Calculated properties

When rock salt BaS (Fm$\bar{3}$m, no. 225) ((001)-plane biaxial strain: +1.5%, cell clamped out of plane) is calculated with GW (G0W0 from LDA), the computed smallest direct gap is 3.751 eV. In experiments on unstrained BaS (NaCl structure, Fm-3m), the smallest direct gap is 3.94 eV (2 K, at X). When GeSi$_{2}$N$_{4}$ (R3m, no. 160) (pressurized to 10 GPa) is calculated with HSE06@PBE, the computed smallest direct gap is 4.211 eV. When PbSrF$_{2}$I$_{2}$ (R$\bar{3}$m, no. 166) (lattice parameters set to BaSrF$_{2}$I$_{2}$ values) is calculated with PBE+D3, the computed smallest direct gap is 3.154 eV. When ferroelectric LiNbO$_{3}$ (R3c, no. 161) (+1.6% uniaxial deformation along [0001]) is calculated with DFT (PBEsol), the computed smallest direct gap is 3.478 eV. Experimentally, unstrained LiNbO3 (R3c) has a smallest direct gap of 4.12 eV (optical absorption). When GeHfO$_{4}$ (Cmmm, no. 65) is calculated with GW (G0W0 from PBE), the computed smallest direct gap is 3.274 eV. When ordered LiTa$_{0.5}$Nb$_{0.5}$O$_{3}$ (R$\bar{3}$, no. 148) (+1.5% uniaxial deformation along [1$\bar{1}$00]) is calculated with DFT (PBE), the computed smallest direct gap is 2.900 eV. When Al4TeSeS2 (P3m1) (at 1.5 GPa) is calculated with GW (G0W0 from PBE), the computed smallest direct gap is 2.250 eV. We ran DFT (PBE) on ScInGa$_{2}$O$_{6}$ (P$\bar{3}$m1, no. 164) ((0001)-plane biaxial strain: +2%, cell clamped out of plane) and found that its computed smallest direct gap is 2.115 eV. We ran GW (G0W0 from PBE) on wurtzite BeSe (P6$_{3}$mc, no. 186) and found that its computed smallest direct gap is 5.331 eV. As measured, BeSe (zincblende, F-43m) has a smallest direct gap of 5.5 eV (direct gap at zone centre). We ran DFT (PBE) on Ba$_{2}$ZrSi$_{2}$O$_{8}$ (P4bm, no. 100) ((001) biaxial strain, ε = -1.5%) and found that its computed smallest direct gap is 4.542 eV. We ran HSE06@PBE on Mg$_{3}$F$_{2}$Br$_{4}$ (I4/mmm, no. 139) and found that its computed smallest direct gap is 4.476 eV. When ordered Hf$_{0.5}$Zr$_{0.5}$O$_{2}$ (P$\bar{4}$m2, no. 115) ((001) biaxial strain, ε = -2%) is calculated with GW (G0W0 from PBE), the computed smallest direct gap is 6.145 eV.